formula, symmetry, system, theory, remark, V/N [Å³ per atom], experimental value
GaS2Sb, "P2/c, No. 13", -, PET-OMat-S (machine-learned potential), -, 22.4, -
B4Nb, "P6_3/mmc, No. 194", -, DFT-PBEsol, -, 8.7, -
MgPb2Se4Sn, "P2/m, No. 10", uniaxial strain ∥ [010]: +1.5%, HISS, -, 26.7, -
MgZnO2, P4/nmm, -1.5% uniaxial strain along [100], DFT-r2SCAN, -, 9.5, -
B2C2Mg, "Pnnm, No. 58", under 20 GPa, DFT-PBEsol, -, 8.0, -
BaS3Sn, "R-3c, No. 167", -, DFT-r2SCAN, -, 25.4, -
HfAuPtZn, F-43m, -, DFT-PBEsol, -, 16.6, -
Ba4SeTe3, "Cmmm, No. 65", -, SevenNet-l3i5 (machine-learned potential), -, 42.3, -
CoF6Sn, "R-3, No. 148", -, DFT-r2SCAN, -, 13.3, volume = 13.65 Å³/atom (diffraction)
AsInLi, "P-3m1, No. 164", -, DFT-PBEsol, -, 22.6, -
Hf3Mo2Pt2Ti, "I4mm, No. 107", -, MACE-MPA-0 (machine-learned potential), -, 17.6, -
Al8HfTi3, "P3m1, No. 156", -, BEEF-vdW, -, 16.3, -
Br3K2Na, "I4/mmm, No. 139", -, DFT-PBEsol, -, 32.3, -
Al5Ru3, "P-6m2, No. 187", -, DFT-HSE06, -, 14.4, -
Heusler Pd2SnTi, -, -, r2SCAN+SOC, -, 16.5, -
rock-salt PbSe, "Fm-3m, No. 225", -1.2% biaxial strain parallel to (110), vdW-DF2, -, 32.4, unstrained PbSe (Fm-3m): volume = 28.71 Å³/atom (diffraction)
wurtzite BP, -, +2.25% biaxial strain parallel to (11-20), DFT (LDA), -, 11.8, unstrained BP (F-43m): volume = 11.68 Å³/atom (diffraction)
AlMg6Sn, "P4/mmm, No. 123", -, r2SCAN+SOC, -, 21.4, -
GeHfO4, "Cmmm, No. 65", -, DFT (LDA), -, 10.7, GeHfO4 (I41/a): volume = 10.34 Å³/atom (diffraction)
In5N2PAs2, Cm, -, DFT-PBEsol, -, 21.7, -
Pb5Se4Te, "R-3m, No. 166", +2% biaxial strain parallel to (0001), GFN1-xTB (tight binding), -, 27.1, -
Co2CuNi2, "C2/m, No. 12", -, HSEsol, doubtful: the cell isn't fully relaxed, 11.1, -
HgSTe4Zn4, "I-4, No. 82", -, PET-MAD-S 1.6 (machine-learned potential), -, 27.6, -
Al2CuPt, "Pmmm, No. 47", -, DFT (LDA), -, 13.4, -
ZrTi3C2S2, P3m1, -, revTPSS, -, 13.1, -
BiSbSe3, "Pmn2_1, No. 31", -, optB88-vdW, -, 28.7, -
B2 RhSc, "Pm-3m, No. 221", -, DFT (LDA), -, 15.7, volume = 16.45 Å³/atom (diffraction)
wurtzite AlP, P63mc, at 0.5 GPa, DFT-r2SCAN, -, 20.4, -
Al2AsInP2, "I-4m2, No. 119", -, MACE-MPA-0 (machine-learned potential), -, 23.4, -
CaCuLaNi, "Amm2, No. 38", uniaxial strain ∥ [001]: -4.5%, DFT-HSE06, -, 23.4, -
CaPtRuSi2, "I-4m2, No. 119", -, DFT-r2SCAN, -, 16.9, -
CdS2Sn, "P6_3mc, No. 186", -, r2SCAN+rVV10, -, 26.0, -